Computed values

## Ba$_{2}$SrLu$_{4}$O$_{9}$ (space group R32), at 5 GPa
r²SCAN results
volume: 15.4 Å^3/atom

## CaPt$_{4}$In$_{2}$Sn (space group R$\bar{3}$m)
HSE03 results
volume: 18.7 Å^3/atom

## MgMoN$_{2}$ (space group P3m1), P3m1 order with 25% unlike pairs
r²SCAN results
volume: 9.9 Å^3/atom
measured: MgMoN2 (P63/mmc): volume 9.68 Å³/atom (298 K, diffraction)

## Mg$_{5}$Pt$_{3}$ (space group Cmmm)
PBEsol results
volume: 16.4 Å^3/atom

## MgHg$_{2}$Zn$_{3}$Te$_{6}$ (space group Cm)
PBEsol results
volume: 31.0 Å^3/atom

## Sb2S3 (space group P21/m)
HSE06+D3 results
volume: 25.2 Å^3/atom
measured: Sb2S3 (Pnma): volume 24.33 Å³/atom (225 K, diffraction)

## Ga$_{2}$SiSe (space group Pmm2)
vdW-DF-cx results
volume: 23.8 Å^3/atom

## VPdAu (space group Pmmm), -2% uniaxial strain along [001]
r²SCAN results
volume: 14.9 Å^3/atom

## Nb3TaVN5 (space group Cm), +1% biaxial strain in the (001) plane
PET-OMAD-S (machine-learned potential) results
volume: 10.4 Å^3/atom

## BaAu (space group Pnma)
PET-MAD-S 1.6 (machine-learned potential) results
volume: 33.2 Å^3/atom
measured: volume 32.83 Å³/atom (diffraction)

## HfMnIr$_{2}$Co$_{2}$Al$_{2}$ (space group P$\bar{4}$m2)
MACE-MPA-0 (machine-learned potential) results
volume: 13.9 Å^3/atom

## C$_{10}$H$_{10}$Cl$_{2}$HgN$_{6}$O$_{2}$ (space group P$\bar{1}$), at 1 GPa
rVV10 results
volume: 10.4 Å^3/atom
measured: C10H10Cl2HgN6O2 (P-1) at ambient pressure: volume 11.54 Å³/atom (298 K, diffraction)

## SrPbZrVO$_{6}$ (space group F$\bar{4}$3m)
PBEsol results
volume: 12.6 Å^3/atom

## FeHgO (space group C2/m), spins ferromagnetic
PBEsol results
volume: 15.9 Å^3/atom

## NbSi$_{2}$ (space group Cmcm)
OFR2 results
volume: 14.9 Å^3/atom
measured: NbSi2 (P6222): volume 14.60 Å³/atom (diffraction)

## OsP$_{4}$ (space group C222$_{1}$)
PBEsol results
volume: 15.4 Å^3/atom

## Ni5Co2Pt4 (space group Cm)
r²SCAN results
volume: 12.6 Å^3/atom

## DyOF (space group R$\bar{3}$m)
r²SCAN results
volume: 13.3 Å^3/atom

## γ′-TaCo$_{3}$, -3% uniaxial strain along [111]
rMS-RPBEl results
volume: 11.5 Å^3/atom
measured: unstrained TaCo3 (Pm-3m): volume 12.36 Å³/atom (diffraction)

## Ba3V2O8 (space group R-3m), -2% biaxial strain in the (0001) plane
r²SCAN results
volume: 15.5 Å^3/atom
measured: unstrained Ba3V2O8 (R-3m): volume 15.70 Å³/atom (diffraction)

## ordered GaP$_{0.4}$As$_{0.2}$Sb$_{0.4}$ (space group R3m)
PET-MAD-S 1.6 (machine-learned potential) results
volume: 24.1 Å^3/atom

## CoAu$_{3}$In$_{4}$ (space group P$\bar{3}$m1)
PBEsol results
volume: 20.5 Å^3/atom

## ordered MoS$_{0.5}$Se$_{1.5}$ (space group Cm), at 1 GPa
vdW-DF2 results
volume: 22.6 Å^3/atom

## Al$_{5}$RhPt$_{2}$ (space group P3m1)
PBEsol results
volume: 15.1 Å^3/atom

## KSeO$_{2}$F (space group P2$_{1}$/m)
r²SCAN results
volume: 18.2 Å^3/atom

## SrMg$_{2}$Au$_{2}$Al$_{2}$ (space group R$\bar{3}$m)
PBEsol results
volume: 22.0 Å^3/atom

## InAu$_{3}$O$_{6}$ (space group P$\bar{1}$)
PBEsol results
remark: doubtful: it relaxed to a cell whose proportions differ from the given one's by over 8%
volume: 13.5 Å^3/atom

## CoPd4Ni2Cu (space group P4mm), -1% biaxial strain in the (001) plane
HSE06 results
remark: doubtful: it relaxed to a cell whose proportions differ from the given one's by over 8%
volume: 13.7 Å^3/atom

## Ti$_{5}$SnSi$_{2}$ (space group I4/mcm)
SevenNet-0 (machine-learned potential) results
volume: 16.8 Å^3/atom

## Pd2Al (space group P63/mmc)
r²SCAN results
volume: 14.5 Å^3/atom

## LaCuAuSn$_{2}$ (space group I$\bar{4}$m2)
PBEsol results
volume: 22.6 Å^3/atom

## FrK$_{2}$AgAu$_{2}$P$_{2}$ (space group C2/m)
PET-MAD-S 1.6+D3(BJ) (machine-learned potential) results
volume: 27.6 Å^3/atom